Computed values

1. rhombohedral BaBiO<sub>3</sub>: r2SCAN volume 17 Å³/atom; vs expt.: volume = 16.58 Å³/atom (diffraction)
2. NaMoO2 in R-3m: r2SCAN volume 10 Å³/atom